{"formula": "Co₃Nb₂Ta", "sg": "P4/mmm, no. 123", "case": "spin polarization neglected", "xc": "r2SCAN meta-GGA", "DOS within ~0.4 eV of E_F [states/eV per atom]": 1.004}
{"formula": "N₇TiZr₆", "sg": "R3̄m, no. 166", "case": "(0001)-plane biaxial strain: +0.5%", "xc": "r2SCAN meta-GGA", "DOS within ~0.4 eV of E_F [states/eV per atom]": 0.328}
{"formula": "β-Cu2P2O7", "sg": "C2/m", "case": "at 12 GPa", "xc": "GGA-PBEsol", "DOS within ~0.4 eV of E_F [states/eV per atom]": 0.233, "largest single-site spin moment (m_max) [μB]": 0.643}
{"formula": "Ca₂O₄Ta", "sg": "Cmce, no. 64", "case": "in the Ca₂RuO₄ lattice", "xc": "GGA-PBEsol", "DOS within ~0.4 eV of E_F [states/eV per atom]": 0.316}
{"formula": "HfO₄V", "sg": "P2₁, no. 4", "case": "(010)-plane biaxial strain: +2%", "xc": "GGA-PBEsol", "DOS within ~0.4 eV of E_F [states/eV per atom]": 0.396, "electron spin polarization in an energy window around E_F [%]": 96.91, "largest single-site spin moment (m_max) [μB]": 0.992}
{"formula": "pyrite-type PtSb2", "sg": "Pa-3", "xc": "GGA-PBE", "DOS within ~0.4 eV of E_F [states/eV per atom]": 0.174}
{"formula": "Ba2Cu3O4Cl2", "sg": "I4/mmm", "case": "+1.5% shear strain between [001] and [100]", "xc": "r2SCAN meta-GGA", "DOS within ~0.4 eV of E_F [states/eV per atom]": 0.295, "strain energy E_s [meV per atom]": 0.203, "shearing stress [GPa]": 0.223}
{"formula": "C₈Mo₃Si₅", "sg": "P3m1, no. 156", "case": "(0001)-plane biaxial strain: +1.5%", "xc": "rSCAN", "DOS within ~0.4 eV of E_F [states/eV per atom]": 0.392}
{"formula": "ordered Zr₀.₂₅Ti₀.₇₅Si₂", "sg": "Amm2, no. 38", "xc": "MS2", "DOS within ~0.4 eV of E_F [states/eV per atom]": 0.267}
{"formula": "Fe₆Ge₆Zr", "sg": "P6/mmm, no. 191", "case": "(112̄0)-plane biaxial strain: +1.2%", "observed": "unstrained Fe6Ge6Zr (P6/mmm): ordered moment = 1.96 μB (for Fe, 2 K, powder neutron diffraction)", "xc": "LDA (VWN)", "DOS within ~0.4 eV of E_F [states/eV per atom]": 0.997, "electron spin polarization in an energy window around E_F [%]": -27.27, "largest single-site spin moment (m_max) [μB]": 1.799}
{"formula": "CGe₁₁", "sg": "Cm, no. 8", "xc": "DFT-LDA", "DOS within ~0.4 eV of E_F [states/eV per atom]": 0.099}
{"formula": "Ag₂LiSn", "sg": "P4/mmm, no. 123", "xc": "DFT-LDA", "DOS within ~0.4 eV of E_F [states/eV per atom]": 0.316}